## BaV$_{2}$O$_{5}$(SeO$_{3}$) (Pnma, orthorhombic), on the r2SCAN structure
evGW0 results
computed E$_{g}$: 3.93 eV
experimental value: band gap 2.13 eV (powder, UV-vis diffuse reflectance)

## AgCuIn$_{2}$Se$_{4}$ (silver copper indium selenide) (I-42m, tetragonal)
GW (G0W0 from HSE06) results
computed E$_{g}$: 0.90 eV
experimental value: AgCuIn2Se4 (alloy, I-42d): band gap 1.14 eV (film, optical absorption)

## Li3PaPu2S6 (C2/m)
HSE results
computed E$_{g}$: 0.27 eV

## spinel ZnFe$_{2}$O$_{4}$ (Fd-3m, cubic)
r2SCANh results
computed E$_{g}$: 2.27 eV
experimental value: optical gap 1.9 eV

## CuP$_{2}$ (copper phosphide) (P2$_{1}$/c, monoclinic), on the r2SCAN structure
G0W0 from r2SCAN, plus r2SCAN's shift by spin-orbit coupling results
computed E$_{g}$: 1.44 eV
experimental value: band gap 1.55 eV (optical absorption edge at room temperature)

## orthorhombic Cu$_{2}$CdGeS$_{4}$, on the r2SCAN structure
G0W0 from HSE06 results
computed E$_{g}$: 2.00 eV
experimental value: band gap 2.05 eV (orthorhombic)

## Ba$_{5}$P$_{3}$ (barium phosphide) (P6$_{3}$/mcm, hexagonal)
HSE results
computed E$_{g}$: 0.77 eV

## SrYMnS$_{4}$ (strontium yttrium manganese sulfide) (P-1, triclinic)
HSE results
computed E$_{g}$: 1.58 eV

## tetragonal LaFeAsO
HSE results
computed E$_{g}$: 1.32 eV

## K$_{8}$Br$_{4}$Cl$_{3}$ (C2/m, monoclinic)
HSE results
computed E$_{g}$: 0.77 eV

## Cu$_{3}$Sn$_{3}$S$_{8}$ (copper tin sulfide) (R-3m, rhombohedral)
HSE results
computed E$_{g}$: 0.82 eV

## CaYCuSe$_{2}$S (Cmcm, orthorhombic)
GW (G0W0 from r2SCAN) results
computed E$_{g}$: 2.26 eV